DFT results

According to r²SCAN, CsTlCl₃ (space group #225) (-1% biaxial strain in the (001) plane) has a me* of 0.30 m_0.

According to PET-OMAD-S (machine-learned potential), sinoite (Si₂N₂O) (at 15 GPa) has an atomic volume of 10.3 A^3/atom. Experiment gives Si2N2O (Cmc21) at ambient pressure a volume of 11.76 Å³/atom (diffraction).

According to WC, CuAlC₂O₆ (space group #148) (-0.75% biaxial strain in the (0001) plane) has a ΔE vs. the undeformed cell of 0.946 meV per atom and an average in-plane normal stress (+ tensile, − compressive) of -2.260 GPa.

According to GGA-PBE, Li₂NbOsO₆ (space group #146) (-1.6% biaxial strain in the (0001) plane) has an atomic volume of 10.4 A^3/atom.

At the LDA level, Mg₅STe₄ (space group #160) shows a theoretical band gap Eg of 1.84 eV.

At the LDA level, Co₄GeTi (space group #187) (at 5 GPa) shows an electronic DOS in a window of about ±0.2 eV centered on the Fermi energy of 1.061 states/eV per atom.

At the GGA-PBE level, GeSiO₄ (space group #5) (+3% biaxial strain in the (001) plane) shows a first-shell Ge bond distance (max.) of 1.759 Å and a strain perpendicular to the (001) plane of -0.604 %.

According to r2SCAN+rVV10, HgBr (space group #139) (+3.38% shear strain between [110] and [001]) has a theoretical min. direct gap of 2.842 eV.

According to GGA-PBEsol, Ni₂PAs (space group #12) (at 6 GPa) has a first-shell Ni bond distance (max.) of 2.555 Å and a relative volume change of -3.269 %.

According to GGA-PBE, cinnabar-type HgTe (+2% biaxial strain in the (0001) plane) has a strain perpendicular to the (0001) plane of -0.740 %.

At the PET-OMat-S (machine-learned potential) level, TlGa₂As₃ (space group #119) shows a G_VRH of 27.75 GPa, an E_Hill of 70.96 GPa, an elastic tensor component C11 of 94.69 GPa, an elastic tensor component C12 of 23.98 GPa, an elastic tensor component C13 of 41.17 GPa and an elastic tensor component C33 of 78.54 GPa.

At the WC level, L12 CuAu₃ (remark: doubtful) shows an electronic DOS in a window of about ±0.2 eV centered on the Fermi energy of 0.248 states/eV per atom.

According to GGA-PBEsol, GaBNSb (space group P3m1) (+3.6% shear strain between [11-20] and [1-100]) has an electronic DOS in a window of about ±0.2 eV centered on the Fermi energy of 0.145 states/eV per atom, a ΔE vs. the undeformed cell of 4.536 meV per atom and a shear stress of 2.500 GPa.

At the GGA-PBEsol level, Mn₂TeO₆ (space group #136) (-3% uniaxial strain along [110]) shows an atomic volume of 10.3 A^3/atom.

At the LDA level, 1T-TaSe₂ shows an atomic volume of 20.5 A^3/atom. Experimentally, TaSe2 (P63/mmc) has a volume of 21.67 Å³/atom (diffraction).

At the PET-MAD-S 1.6+D3(BJ) (machine-learned potential) level, β-GaS (space group #194) (+3% biaxial strain in the (0001) plane) (remark: without LO-TO splitting) shows a highest phonon wavenumber at q = 0 (without LO–TO splitting) of 348 cm^-1. Experiment gives unstrained GaS (layered hexagonal, P63/mmc) a highest zone-centre phonon of 359 cm⁻¹ (Raman spectroscopy).

At the GGA-PBE level, CdMnTe2 (space group Cmmm) shows a net magnetization of 0.00 Bohr magnetons per atom.

According to GGA-PBE, ScHfCo₂ (space group #123) (P4/mmm order with 33% unlike pairs) has a theoretical band gap Eg of 0.00 eV.

According to LDA, Ni₃Sb (space group #221) has an electronic DOS in a window of about ±0.2 eV centered on the Fermi energy of 0.929 states/eV per atom and a mean Fermi speed of 2.530 10⁵ m/s.

According to r2SCAN+D3(BJ), MoTe₄Br (space group #2) (at 1 GPa) (remark: doubtful) has a mh* (harmonic average over directions) of 0.848 m_0.

According to LDA, CdHg₂Te₃ (space group #44) (+1.2% biaxial strain in the (001) plane) has a ΔE vs. the undeformed cell of 1.169 meV per atom and an average in-plane normal stress (+ tensile, − compressive) of 0.469 GPa.

According to GGA-PBE, Lu₂CdS₄ (space group #227) has a mh* (harmonic average over directions) of 0.464 m_0, a G_VRH of 24.72 GPa, an E_Hill of 65.96 GPa, an elastic tensor component C11 of 88.87 GPa and an elastic tensor component C12 of 54.99 GPa.

At the GGA-PBE level, MoRu₂Al (space group #225) shows an atomic volume of 14.4 A^3/atom.

According to r²SCAN, Al₄AsSb₃ (space group #215) has a me* of 0.18 m_0.